First-principles data

1. Ru<sub>4</sub>CsP<sub>2</sub> (space group Cmmm, no. 65): PBE average volume per atom 20.0 Å3/atom
2. TaCsB<sub>2</sub>O<sub>6</sub> (space group Pmn2<sub>1</sub>, no. 31): r2SCAN average volume per atom 14.6 Å3/atom [observed: volume 14.41 Å³/atom (diffraction)]
3. Ge4Te2IBr3 (space group R3m): r2SCAN+rVV10 average volume per atom 29.0 Å3/atom
4. TlBi(IO3)4 (space group Cc): r2SCAN+rVV10 average volume per atom 16.1 Å3/atom
5. V<sub>2</sub>BaTl<sub>4</sub>O<sub>8</sub> (space group I4<sub>1</sub>/a, no. 88): r2SCAN+rVV10 average volume per atom 18.3 Å3/atom
6. PtPdSr<sub>6</sub> (space group Fm-3m, no. 225): PBE average volume per atom 54.9 Å3/atom
7. Ga<sub>2</sub>AcLaO<sub>6</sub> (space group R32, no. 155): r2SCAN average volume per atom 12.1 Å3/atom
8. LuAgCs<sub>2</sub>I<sub>6</sub> (space group Fm-3m, no. 225): r2SCAN+rVV10 average volume per atom 41.9 Å3/atom
9. HgF (space group I4/mmm, no. 139): r2SCAN+D4 average volume per atom 18.2 Å3/atom [observed: volume 18.25 Å³/atom (diffraction)]
10. BiAlB<sub>2</sub>O<sub>6</sub> (space group C2, no. 5): r2SCAN+D3 average volume per atom 12.6 Å3/atom
11. BiHgK<sub>2</sub> (space group I4/mmm, no. 139): r2SCAN average volume per atom 35.3 Å3/atom
12. Ba2PtIrN2 (space group P42/mmc): r2SCAN average volume per atom 20.9 Å3/atom
13. AgBa<sub>2</sub>Sb (space group Fm-3m, no. 225): HSE06 average volume per atom 36.4 Å3/atom
14. Y<sub>4</sub>SrAs<sub>4</sub> (space group I4/mmm, no. 139): r2SCAN+rVV10 average volume per atom 27.7 Å3/atom
15. Ga<sub>2</sub>YSi<sub>2</sub> (space group P-3m1, no. 164): r2SCAN average volume per atom 20.1 Å3/atom
16. SrCs<sub>2</sub>H<sub>4</sub> (space group I4/mmm, no. 139): r2SCAN+rVV10 average volume per atom 25.5 Å3/atom
17. NaSr2As (space group R-3m): HSE06 average volume per atom 42.5 Å3/atom
18. AgCs<sub>2</sub>SbTe<sub>4</sub> (space group I-42m, no. 121): r2SCAN+rVV10 average volume per atom 38.3 Å3/atom
19. PbIn<sub>4</sub>AgNa (space group P4/mmm, no. 123): r2SCAN average volume per atom 25.8 Å3/atom
20. W<sub>2</sub>PbRaO<sub>8</sub> (space group C2, no. 5): r2SCAN average volume per atom 16.7 Å3/atom
21. CsCl-type CdSr: r2SCAN average volume per atom 32.9 Å3/atom [observed: volume 32.07 Å³/atom (diffraction)]
22. BaSb2Se2S2 (space group P-1): r2SCAN average volume per atom 32.4 Å3/atom
23. NbON (space group C2/m): r2SCAN average volume per atom 13.5 Å3/atom [observed: NbON (P21/c): volume 10.65 Å³/atom (diffraction)]
24. BaLi<sub>2</sub>SiS<sub>4</sub> (space group I-42m, no. 121): r2SCAN average volume per atom 22.0 Å3/atom
25. Na5CaSnSb (space group P-6m2): r2SCAN+rVV10 average volume per atom 30.2 Å3/atom
26. Pt<sub>8</sub>Si (space group Cmmm, no. 65): r2SCAN average volume per atom 15.4 Å3/atom
27. BH (space group Fmmm, no. 69): r2SCAN average volume per atom 7.2 Å3/atom
28. SnCl2F2 (space group Immm): rev-vdW-DF2 average volume per atom 24.1 Å3/atom
29. CsSn(CO3)F (space group Cm): r2SCAN average volume per atom 18.8 Å3/atom
30. rock-salt ScSb: r2SCAN average volume per atom 25.4 Å3/atom [observed: volume 25.05 Å³/atom (diffraction)]
31. post-perovskite IrCaO<sub>3</sub>: r2SCAN+rVV10 average volume per atom 11.2 Å3/atom [observed: volume 11.31 Å³/atom (293 K, diffraction)]
32. vacancy-ordered double perovskite PtCs<sub>2</sub>I<sub>6</sub>: r2SCAN+rVV10 average volume per atom 40.4 Å3/atom [observed: volume 38.59 Å³/atom (diffraction)]